With HSE, we obtain for Ti2MgBi2PbO9 (space group P3c1) a mean atomic volume of 12.6 A^3/atom.

With r²SCAN, we obtain for Ni5Fe7 (space group Cmmm) a mean atomic volume of 11.4 A^3/atom.

With r²SCAN, we obtain for Sc3BC3 (space group Cmcm) a mean atomic volume of 12.3 A^3/atom.

Calculations on Ruddlesden-Popper Al2La2SrO7 with HSE yield a mean atomic volume of 12.0 A^3/atom.

Calculations on VO(PO4) (space group Imm2) with r²SCAN yield a mean atomic volume of 11.7 A^3/atom. Experiment gives VO(PO4) (Pnma) a volume of 11.87 Å³/atom (diffraction).

With r²SCAN, we obtain for GaMg3N (space group Pm-3m) a mean atomic volume of 15.4 A^3/atom.

With GGA-PBEsol, we obtain for YGaAl (space group P63/mmc) a mean atomic volume of 20.0 A^3/atom.

Calculations on YNaB8 (space group Cmmm) with r²SCAN yield a mean atomic volume of 10.2 A^3/atom.

Calculations on MgCu2GeTe4 (space group I-42m) with r2SCAN+rVV10 yield a mean atomic volume of 28.0 A^3/atom.

Calculations on TiCuNa2O4 (space group P-1) with r2SCAN+U yield a mean atomic volume of 10.6 A^3/atom.

With r²SCAN, we obtain for Y13Gd3O24 (space group P1) a mean atomic volume of 15.1 A^3/atom.

Calculations on Hf7Ba2O16 (space group R-3) with r²SCAN yield a mean atomic volume of 12.9 A^3/atom.

Calculations on Hf12Mg3YC4N12 (space group Fmm2) with r²SCAN yield a mean atomic volume of 11.8 A^3/atom.

With r²SCAN, we obtain for MoB2 (space group R-3m) a mean atomic volume of 9.0 A^3/atom. In the lab, MoB2 (P6/mmm) shows a volume of 8.14 Å³/atom (diffraction).

With r²SCAN, we obtain for BeP2 (space group Pna21) a mean atomic volume of 16.4 A^3/atom.

Calculations on CsGaSBr2 (space group C2/m) with HSE yield a mean atomic volume of 39.5 A^3/atom.

Calculations on Al6WO12 (space group R-3) with r²SCAN yield a mean atomic volume of 8.9 A^3/atom.

With r2SCAN+rVV10, we obtain for V5SbO15 (space group P4/n) a mean atomic volume of 11.8 A^3/atom.

Calculations on La2Ni2Te (space group R-3m) with r²SCAN yield a mean atomic volume of 25.1 A^3/atom.

Calculations on PbPtSe3 (space group P21/m) with r2SCAN+rVV10 yield a mean atomic volume of 24.3 A^3/atom.

Calculations on CdMg2As2 (space group Ibca) with r²SCAN yield a mean atomic volume of 24.3 A^3/atom.

Calculations on InSiPS (space group R3m) with r2SCAN+rVV10 yield a mean atomic volume of 23.3 A^3/atom.

Calculations on ordered Cs0.5K0.5InSb4 (space group C2) with r2SCAN+rVV10 yield a mean atomic volume of 38.1 A^3/atom.

With r2SCAN+rVV10, we obtain for La3As2Se (space group Immm) a mean atomic volume of 29.0 A^3/atom.